Computed values

Task: estimate the PET-OMAD-S+D3(BJ) (machine-learned potential) result for ordered In₀.₈Ga₀.₂P [Imm2, orthorhombic].
Answer: Hill shear modulus 32.13 GPa, E_VRH 84.00 GPa, VRH Poisson's ratio 0.307, empirical-model Hv 4.852 GPa, aggregate compressional wave velocity VP 4.897 km s⁻¹ and transverse wave speed cT in a polycrystalline solid 2.583 km s⁻¹

Q: What does SevenNet-0 (machine-learned potential) give for Au1 C2 Ga1 Ti4 [P6̄m2, hexagonal] (remark: without LO-TO splitting)?
A: The maximum zone-center phonon frequency (no LO-TO splitting) is 530 cm^-1.

Q: What does DFT-PBEsol give for Cd4 Mg2 S1 Se3 Te2 [C2, monoclinic]?
A: The ΔEf is -0.69 eV per atom.

Task: estimate the DFT (LDA) result for Cs2 O2 S2 W1 [C2/c, monoclinic] (remark: doubtful: it includes the strain energy of another functional's geometry).
Answer: ΔEf -1.79 eV per atom

Task: estimate the DFT-r2SCAN result for Cl3 Co1 Tl1 [P6₃/mmc, hexagonal] (remark: doubtful: the cells may be in different spin or electronic states, so their differences needn't come from the stated change).
Answer: lowest zone-centre optic mode frequency (negative when imaginary) -209.7 cm^-1

Task: estimate the DFT-r2SCAN result for RbLi2Sb [Fm-3m].
Answer: average volume per atom 25.4 A^3/atom

Task: estimate the PET-OMAD-S (machine-learned potential) result for Sc2SiGe [Amm2] (+1.12% shear strain between [010] and [001]) (remark: without LO-TO splitting).
Answer: maximum zone-center phonon frequency (no LO-TO splitting) 340 cm^-1

Task: estimate the SevenNet-l3i5 (machine-learned potential) result for Cs2 F5 K1 O1 Zr1 [I4mm, tetragonal].
Answer: ΔEf -3.14 eV per atom

Task: estimate the DFT-HSE06 result for Ag2 Hg1 S2 Se1 Sn1 Te1 [Cm, monoclinic].
Answer: harmonic average of the effective mass of holes over crystal directions 0.212 m_e and excess enthalpy over a mechanical mixture of Fmm2 Ag₂HgSnS₂Se₂ and Fmm2 Ag₂HgSnS₂Te₂ -0.376 meV per atom

Task: estimate the DFT-r2SCAN result for Cu1 V3 [Cmmm, orthorhombic] (same cell size and shape as V₃Pd).
Answer: average DOS within approximately ±0.2 eV of the Fermi level 1.048 states/eV per atom, Fermi-surface average of vF 2.737 10⁵ m/s, direction-averaged Drude plasma frequency 4.841 eV and orientationally averaged ρλ figure of merit 7.665 10⁻¹⁶ Ω m²

Q: What does PET-OMAD-S (machine-learned potential) give for ordered Si₀.₅Sn₀.₅ [P6₃mc, hexagonal] (+2% (0001) biaxial strain)?
A: The average volume per atom is 27.7 A^3/atom.

Task: estimate the DFT-r2SCAN result for Fe2 S3 Y1 [P3̄m1, trigonal] (remark: not the ground state; without LO-TO splitting).
Answer: maximum zone-center phonon frequency (no LO-TO splitting) 307 cm^-1

Q: What does DFT-r2SCAN give for Ba1 Ga4 [I4/mmm, tetragonal]?
A: The average volume per atom is 22.4 A^3/atom.
As measured, it has a volume of 22.48 Å³/atom (diffraction).

Task: estimate the HSE03+SOC result for Au1 K5 O2 Se1 [P4/mmm, tetragonal] (same cell size and shape as K₅AuO₂Te).
Answer: lowest zone-centre optic mode frequency (negative when imaginary) 52.14 cm^-1

Task: estimate the DFT-r2SCAN result for As2 Ge1 Pb1 [I4̄2d, tetragonal].
Answer: average volume per atom 26.6 A^3/atom

Q: What does AM05 give for Be1 Cd1 Mg2 S4 [R3m, rhombohedral] (remark: doubtful: it includes the strain energy of another functional's geometry)?
A: The ΔEf is -0.96 eV per atom.

Task: estimate the SevenNet-0 (machine-learned potential) result for Ta2InC [P63/mmc].
Answer: ΔEf -0.43 eV per atom

Task: estimate the DFT-r2SCAN result for Ge1 Hf2 N4 [I4̄2d, tetragonal] (+2.4% uniaxial strain parallel to [001]).
Answer: total (electronic + ionic) dielectric constant 26.9

Task: estimate the HSE06+D3(BJ) result for Ag1 Au1 Br3 Cl1 [Cc, monoclinic].
Answer: calculated energy band gap 1.25 eV

Q: What does DFT-r2SCAN give for MgTiRhIn [F-43m] (on the lattice of MgTiRhAl)?
A: The calculated energy band gap is 0.80 eV.

Q: What does MACE-MPA-0 (machine-learned potential) give for Mg3CdGe8 [R-3m]?
A: The bulk elastic modulus is 50 GPa.

Q: What does CHGNet 0.3.0 (machine-learned potential) give for anti-ThCr2Si2-type Gd₂BiO₂ (-2% (001) biaxial strain)?
A: The average volume per atom is 20.5 A^3/atom.

Q: What does DFT-PBEsol give for Al1 Ba1 Pd1 Sr1 [R3m, rhombohedral]?
A: The stiffness matrix element C13 is 11.37 GPa, the stiffness matrix element C33 is 20.79 GPa, the stiffness matrix element C44 is 5.06 GPa, the direction-averaged Drude plasma frequency is 3.272 eV, the ωp (basal plane) is 3.529 eV and the unscreened plasma frequency along c is 2.687 eV.

Q: What does MACE-MPA-0 (machine-learned potential) give for C4 Ta1 Ti2 W1 [R3m, rhombohedral]?
A: The ΔEf is -0.61 eV per atom.